compound & symmetry & system & theory & remark & result & observed \\
\hline
Pb2 S3 Se1 Sn2 (110) & P4mm, #99 & 8.8 Å slab & LDA & - & ionisation energy 4.59 eV & - \\
Ba1 Ge1 Ir1 O6 & P312, #149 & - & PBEsol & not the ground state; doubtful & compression modulus 100 GPa & - \\
alpha-silver gallate & - & Bi incorporated on the Ag sublattice (BiAg), substitution level 1/13 & r2SCAN+D3(BJ) & - & net spin magnetic moment per cell 2 μ_B; largest local magnetic moment (spin contribution) 0.242 μ_B & - \\
CsGaSe2 & C2/c & neutral Ga vacancy, 32-atom cell, from the pure elements & r2SCAN+D3(BJ)-ATM & doubtful: it includes the strain energy of another functional's geometry & energy of formation 3.93 eV & - \\
Cd3 Se2 Te1 (010) & Fdd2, #43 & 6.6 Å slab & mTASK & - & CBM depth below vacuum 2.84 eV & - \\
stannite Cu$_{2}$HgSiTe$_{4}$ & - & Ir incorporated on the Hg sublattice (IrHg), substitution level 1/5 & r²SCAN & - & theoretical energy separation between the highest filled and lowest empty states 0.000 eV & - \\
C1 Ti2 V1 (11$\bar{2}$0) & P6$_{3}$/mmc, #194 & 4.4 Å slab & PBEsol & - & surface energy σ 2.46 J m⁻² & - \\
Au2 Si1 Te4 & - & (101)-oriented film, about 10 Å thick, orientation given in the ordered crystal's axes, with selenium in place of the outermost tellurium & MVS & - & density of states N(E) averaged over approximately E$_{F}$ ± 0.2 eV 0.538 states/eV per atom & - \\
Al5 W1 & P6$_{3}$22, #182 & - & TASK & - & density of states N(E) averaged over approximately E$_{F}$ ± 0.4 eV 0.148 states/eV per atom & - \\
Cu1 Sc4 Zr1 & P4/mmm, #123 & neutral interstitial Cu (Cu$_{i}$), simulation box of 24 atoms & r2SCAN+rVV10 & - & density of states N(E) averaged over approximately E$_{F}$ ± 0.4 eV 1.133 states/eV per atom & - \\
Ti3Sn & Pm-3m & Be substituting for Sn, 1 in 8 & PBEsol & - & substitution energy 1.29 eV & - \\
B1 La2 Pd6 Sn1 & C2/m, #12 & neutral Kr at an interstitial site (Kr$_{i}$), simulation box of 30 atoms & r²SCAN & - & density of states N(E) averaged over approximately E$_{F}$ ± 0.4 eV 0.430 states/eV per atom & - \\
Nb2Co3Ir3 & Fmmm & - & HSE06 & - & cell volume per atom 13.3 Å³ per atom & - \\
BiSb2GaSe6 & Cm & sheet, 2 layers & HSE06 & - & theoretical lowest direct band-gap energy E$_{dir}$ 1.169 eV & - \\
Al2 Ga1 N3 & Immm, #71 & - & PBEsol & - & theoretical energy gap 2.63 eV & Al2 Ga1 N3 (alloy, P63mc): band gap 4.87 eV (film, optical transmittance and reflectance) \\
Be1 Se2 Zn1 & Pmn2$_{1}$, #31 & - & HSE06 & - & theoretical energy gap 3.34 eV & - \\
Ca2 Cu1 Pd2 & Fdd2, #43 & - & PBEsol & - & Debye temperature Θ$_{D}$ from the average sound velocity 257.2 K & - \\
Pt1 S1 Se3 Zr1 & - & In incorporated on the Zr sublattice (InZr) in a sheet, substitution level 1/6 & PBEsol & - & substitution energy 3.47 eV & - \\
yttrium disulfide (YS$_{2}$) & C2/m, #12 & (010) surface, 4.3 Å slab & r²SCAN & - & surface energy σ 0.66 J m⁻² & - \\
As1 Sb1 Te3 & C2/m, #12 & 2D sheet, number of layers: 2 & LDA & - & ionisation energy 4.70 eV & - \\
Ag1 As2 (001) & P2$_{1}$/c, #14 & 3.9 Å slab & r2SCAN+D3(BJ) & - & WF 5.11 eV & - \\
Al5 Sr1 Zn2 & Immm, #71 & Cd incorporated on the Al sublattice (CdAl) (7-fold site), substitution level 1/20 & optB88-vdW & doubtful: it includes the strain energy of another functional's geometry & substitution energy 0.12 eV & - \\
Al1 Ca1 H1 Si1 (11$\bar{2}$0) & P3m1, #156 & 6.2 Å slab & AM05 & - & WF 4.04 eV & - \\
Au1 K1 Te1 & P6$_{3}$/mmc, #194 & - & optB88-vdW & - & theoretical energy separation between the highest filled and lowest empty states 0.000 eV & - \\